First-principles data

According to DFT-PBE, the (11-20) surface of rhombohedral copper chromium sulfide (CuCrS2) [R3m] (5.2 Å thin film) has a maximum local spin moment of 2.907 μ_B.
At the DFT-PBEsol level, the (001) surface of RbFeS2 [C2/c] (7.2 Å film) shows a maximum local spin moment of 2.150 μ_B.
At the optB88-vdW level, the (001) surface of monoclinic nickel niobium oxide (NiNbO4) [P2/c] (9.9 Å thin film) shows a maximum local spin moment of 0.746 μ_B.
At the DFT-r2SCAN level, the (100) surface of TiCrO4 [Pmn21] (8.7 Å film) shows a maximum local spin moment of 2.131 μ_B.
According to DFT-PBEsol, a neutral aluminum vacancy (V_Al) (site 2 of 2) in monoclinic Al2GaBAs4 [Cm] (calculated in a cell of 32 atoms) has a maximum local spin moment of 0.181 μ_B.
According to DFT-r2SCAN, titanium substituting for tantalum (Ti_Ta) (site 2 of 2) in rhombohedral sodium lithium tantalum oxide (NaLiTa2O6) [R3] (1 out of 8) has a maximum local spin moment of 0.138 μ_B.
According to DFT-PBEsol, gallium substituting for silicon (Ga_Si) (site 5 of 9) in rhombohedral ordered Ge0.1Si0.9 [R3m] (1 out of 36) (remark: doubtful) has a maximum local spin moment of 0.029 μ_B.
According to DFT-r2SCAN, a (001) film of MgMnGe (about 13 Å thick) has a maximum local spin moment of 2.783 μ_B.
According to RPBE, rhombohedral titanium indium oxide (TiIn3O6) [R3] has a maximum local spin moment of 0.345 μ_B.
According to HSEsol, a neutral antimony vacancy (V_Sb) (next to 1 Al and 3 In) in rhombohedral ordered In0.5Al0.5Sb [R3m] (calculated in a cell of 28 atoms) has a maximum local spin moment of 0.070 μ_B.
According to vdW-DF-C09, neutral nickel on the sodium site (Ni_Na) (site 2 of 2) in monoclinic sodium nickel titanium oxide (Na2NiTiO4) [P2/m] (calculated in a cell of 32 atoms) (remark: doubtful: the cell's symmetry or starting geometry may have kept it from a lower structure) has a maximum local spin moment of 1.507 μ_B.
According to HSE03, Cu2FeGeS4 [I-42m] (remark: not the ground state) has a maximum local spin moment of 3.363 μ_B. In experiments on it, the ordered moment is 3.5 μB (for Fe, give or take 0.3, at 4.2 K, by neutron diffraction, on a powder).
According to DFT (LDA), hexagonal perovskite NiRbCl3 has a maximum local spin moment of 1.379 μ_B. In the lab, it shows an ordered moment of 1.3 μB (for Ni, extrapolated to 0 K, neutron diffraction).
According to DFT (LDA), a neutral selenium vacancy (V_Se) in a sheet of hafnium selenide (HfSe2) (calculated in a cell of 36 atoms) has a maximum local spin moment of 0.006 μ_B.
According to DFT-PBEsol, antimony substituting for selenium (Sb_Se) (site 3 of 5) in a sheet of Sn3SSe5 (1 out of 15) has a maximum local spin moment of 0.138 μ_B.
According to DFT-PBEsol, magnesium substituting for scandium (Mg_Sc) in rhombohedral scandium aluminum oxide (ScAlO3) [R3c] (1 out of 8) has a maximum local spin moment of 0.053 μ_B.
According to DFT-PBEsol, VCo3N [P4/mmm] (remark: doubtful) has a maximum local spin moment of 1.132 μ_B.
According to HSEsol, a nanosheet of chromium chloride (CrCl3) has a maximum local spin moment of 2.986 μ_B.
According to DFT (LDA), CdCl2-type NiCl2 has a maximum local spin moment of 1.410 μ_B. In experiments on it, the ordered moment is 2.11 μB (for Ni).
At the RPBE level, a neutral strontium vacancy (V_Sr) in cubic TiSrO3 (calculated in a cell of 40 atoms) shows a maximum local spin moment of 0.000 μ_B.
At the DFT (LDA) level, the (001) surface of monoclinic manganese molybdenum oxide (MnMoO4) [P2/c] (4.7 Å thin film) (remark: not the ground state; doubtful) shows a maximum local spin moment of 2.899 μ_B.
At the DFT-PBEsol level, rhombohedral lanthanum iron aluminum oxide (La2FeAlO6) [R-3] shows a maximum local spin moment of 0.879 μ_B.
According to DFT-HSE06, FeCuIr4Se8 [F-43m] (remark: not the ground state) has a maximum local spin moment of 3.702 μ_B.
At the AM05 level, monoclinic GaZn17Se3S6Te9 [Cm] (remark: doubtful) shows a maximum local spin moment of 0.062 μ_B.